[DFT-PBEsol] CaAl2SeTe3 (space group P1) (remark: doubtful: the cells may differ in a second way, such as a distortion that only some of them made, so their differences needn't come from the stated change; without LO-TO splitting): highest Γ-point phonon frequency = 362 cm-1
[SevenNet-0 (machine-learned potential)] ZrMnCoGe (space group F-43m): V/N = 14.2 Å3/atom
[DFT-PBEsol] F6LuNaRb2 (space group #87): isotropic shear modulus μ (Hill approximation) = 17.31 GPa, VRH-averaged elastic modulus E = 45.09 GPa, second-order elastic constant C11 = 61.78 GPa, second-order elastic constant C12 = 25.90 GPa, second-order elastic constant C13 = 24.35 GPa
[hybrid DFT (HSE06)] CaPd2Sn (space group #166): V/N = 21.4 Å3/atom
[DFT-PBEsol] LaYPtZn (space group Amm2): lowest Γ-point phonon frequency excluding acoustic modes (imaginary reported as negative) = 65.74 cm-1, electron-phonon coupling parameter = 0.574, electron mean free path at room temperature = 2.900 nm
[DFT-PBEsol] Nb2TaW5 (space group #139), on the lattice of TaW5Mo2: ρ(300 K) = 3.4 uOhm cm
[DFT (r2SCAN)] Be2MgS2Se (space group #9), -2.4% uniaxial strain along [001]: V/N = 17.7 Å3/atom
[r2SCAN+D3(BJ)] BiGeTe3 (space group #148), +4.5% uniaxial strain along [1-100]: lowest Γ-point phonon frequency excluding acoustic modes (imaginary reported as negative) = 30.92 cm-1
[DFT-PBEsol] FeNb9Ru2 (space group #12): V/N = 16.1 Å3/atom
[MACE-MPA-0 (machine-learned potential)] AlO3Sc (space group #11), -3% biaxial strain in the (100) plane: V/N = 11.8 Å3/atom; vs expt.: unstrained AlO3Sc (Pnma): volume 9.30 Å³/atom (293 K, diffraction)
[DFT-PBEsol] Al2As4BGa (space group #156): lowest Γ-point phonon frequency excluding acoustic modes (imaginary reported as negative) = 52.18 cm-1
[PBEsol+SOC] CaMnO6Si2 (space group #148): highest spin moment of any atom = 4.505 μ_B, largest magnitude of the atomic orbital moment μ_L = 0.000 μ_B
[PBEsol+SOC] AuInSb2 (space group #25), on the lattice of InGaSb2: calculated bandgap = 0.00 eV
[hybrid DFT (HSE06)] ordered Zr1.5Hf0.5Cu (space group #123): E_f = -0.05 eV per atom
[hybrid DFT (HSE06)] ordered In1.5Ga0.5Sb (space group #164): E_f = 0.03 eV per atom
[DFT-PBEsol] In3Al3P2Sb4 (space group P3m1): isotropic shear modulus μ (Hill approximation) = 26.03 GPa, VRH-averaged elastic modulus E = 67.22 GPa, second-order elastic constant C11 = 90.62 GPa, second-order elastic constant C12 = 36.25 GPa, second-order elastic constant C13 = 30.89 GPa, second-order elastic constant C33 = 105.8 GPa
[r2SCAN+SOC] AgI4Li3 (space group #121): E_f = -1.23 eV per atom
[hybrid DFT (HSE06)] CdS7Zn6 (space group #160), +3.6% shear strain between [11-20] and [0001] (remark: without LO-TO splitting): highest Γ-point phonon frequency = 345 cm-1
[DFT-PBEsol] K3Lu3S4Se2 (space group #12): static k value = 12.6
[DFT (LDA)] Cd2Hg2SSeTe2 (space group Amm2): V/N = 29.6 Å3/atom
[DFT-PBEsol] Au3Cu (space group #139), +1.2% biaxial strain in the (100) plane (remark: without LO-TO splitting): highest Γ-point phonon frequency = 163 cm-1
[DFT (r2SCAN)] HfTi5C3 (space group P31m): density = 6.049 g cm⁻³, mean nearest-neighbour distance = 2.119 Å, unit-cell parameter a = 5.365 Å, c lattice constant = 4.998 Å, mean Hf-site bond distance (CN = 3) = 2.225 Å
[rVV10] MoS4Sn (space group #8), +4.5% biaxial strain in the (100) plane: DOS within ~0.2 eV of E_F = 0.393 states/eV per atom, strain energy E_s = 26.53 meV/atom, average in-plane stress (tensile positive) = 3.954 GPa
[SevenNet-0 (machine-learned potential)] Cd2Te3Zn (space group #156), -0.5% biaxial strain in the (0001) plane: V/N = 33.9 Å3/atom
[DFT (r2SCAN)] niggliite (PtSn), +1.5% biaxial strain in the (0001) plane: lowest Γ-point phonon frequency excluding acoustic modes (imaginary reported as negative) = 64.97 cm-1
[DFT (r2SCAN)] AgAlSc2 (space group #63), on the lattice of Sc2AgZn: DOS within ~0.2 eV of E_F = 0.669 states/eV per atom
[DFT-PBEsol] Lu2InSn3O6 (space group C2/m): DOS within ~0.4 eV of E_F = 0.132 states/eV per atom
[PET-OMat-S (machine-learned potential)] HfNb2Si6 (space group #21): E_f = -0.51 eV per atom
[LDA (VWN)] InNY3 (space group #221), on the lattice of Sc3InN: DOS within ~0.2 eV of E_F = 0.281 states/eV per atom
[DFT (r2SCAN)] Bi2LaMgNi2 (space group #164): DOS within ~0.2 eV of E_F = 0.576 states/eV per atom
[GAM] AlAuCdTe3 (space group #8): V/N = 34.7 Å3/atom
[r2SCAN+rVV10] N2Se3O (space group Cc): orientationally averaged effective hole mass (harmonic average) = 2.773 m₀